Computed values

Within SevenNet-0 (machine-learned potential), Ga3Sc5N7P (P3m1) is found to have a C44 of 34.68 GPa, a VRH Poisson's ratio of 0.364, a speed of sound (longitudinal, polycrystalline) of 6.756 km s⁻¹, a polycrystalline transverse sound velocity of 3.122 km s⁻¹ and a Debye temperature from elastic constants of 430.3 K.
Within TPSSh, YTaN2O (P4mm) (at 2.5 GPa) is found to have a computed direct band gap of 1.951 eV. In the lab, YTaN2O (alloy, Pnma) at ambient pressure shows a band gap of 2.1 eV (diffuse reflectance).
LiSc4Co2 (R-3m) was studied in rVV10 (remark: doubtful: it includes the strain energy of another functional's geometry), where its ΔHf equals -0.2 eV/atom.
Within GLLB-SC, Cd₂HgZnS₄ (#6) (-1.5% isotropic strain within the (001) plane) is found to have an electron effective mass of 0.15 m0.
Within PET-OMAD-S (machine-learned potential), BeHgZn₃Te₅ (#44) is found to have a bulk modulus K of 49 GPa.
Within PBEsol, Mo₃Sb (#223) ((001)-plane biaxial strain: +3%, cell clamped out of plane) is found to have a D(E) averaged from about 0.2 eV below to about 0.2 eV above EF of 0.752 states/eV per atom, a ΔE vs. the undeformed cell of 46.05 meV per atom and a half-trace of the in-plane stress tensor (compression negative) of 14.28 GPa.
Within HSE06, W₂Mo₂Se₃Te₅ (#8) is found to have a computed VBM–CBM gap of 1.2 eV.
YbSb₂O₄I (#123) was studied in r2SCAN, where its calculated density equals 7.607 g cm⁻³, its mean nearest-neighbour distance equals 2.304 Å, its unit cell dimension a equals 3.753 Å, its c equals 9.413 Å and its average Sb-site bond length (4 nearest neighbors) equals 2.085 Å.
Within SCAN, Mg₂HfGeO₆ (#146) (under uniaxial strain of +1.2% in the [0001] direction) is found to have a hole eff. mass (directional harmonic avg.) of 1.591 m0.
D019 MoCo₃ (#194) (+0.5% isotropic strain within the (0001) plane) was studied in LDA, where its magnetic moment equals 0.0 μB per atom.
Within SCAN+rVV10, In₂O₂Te (#139) is found to have a computed VBM–CBM gap of 0.0 eV.
Within PBEsol, Ca₂SbI (#156) is found to have a ΔHf of -1.3 eV/atom.
Within PBEsol, ThRhSb (F-43m) is found to have a volume of 24 Å³/atom.
Within LDA, Y3Hg4Al2 (C2/m) (remark: doubtful: it includes the strain energy of another functional's geometry) is found to have a ΔHf of -0.6 eV/atom.
Within optB88-vdW, CoNi₆AgAl₈ (#65) is found to have a D(E) averaged from about 0.4 eV below to about 0.4 eV above EF of 0.430 states/eV per atom, a spin polarisation in the vicinity of the Fermi level of -1.19 % and a max. atomic spin moment ms of 0.183 μB.
Within HSE06, Sr₂CaSe₃ (#63) is found to have a computed direct band gap of 2.747 eV and a hole eff. mass (directional harmonic avg.) of 0.387 m0.
Within r2SCAN, TaMo₂ (#65) is found to have a ΔHf of -0.2 eV/atom.
rhombohedral bismuth selenide (under uniaxial strain of +3% in the [11̄00] direction) was studied in HSE06+D3, where its computed VBM–CBM gap equals 0.8 eV. Experimentally, unstrained Bi2Se3 (tetradymite, R-3m) has a band gap of 0.27 eV (298 K).
Within PET-OMat-S (machine-learned potential), PdCu₂Li₂ (#166) (remark: without LO-TO splitting) is found to have a maximum zone-center phonon frequency (no LO-TO splitting) of 436 cm^-1.
Rh4Fe (R-3m) was studied in r2SCAN, where its magnetic moment equals 0.6 μB per atom.
Ti₂IrPtNi₂Al₂ (#115) was studied in PBEsol, where its ΔHf equals -0.8 eV/atom.
Within rigid-ion Morse (force field), ferroelectric orthorhombic zirconia ((010)-plane biaxial strain: +3%, cell clamped out of plane) (remark: doubtful) is found to have a ΔE vs. the undeformed cell of 2.438 meV per atom and a half-trace of the in-plane stress tensor (compression negative) of -11.66 GPa.
C₁₆H₁₁ClO (#1) (under uniaxial strain of +1.5% in the [010] direction) was studied in HSE06+D3(BJ), where its computed VBM–CBM gap equals 3.1 eV.
Within PBEsol, Sc5GeS4 (I4/m) is found to have a volume of 18 Å³/atom.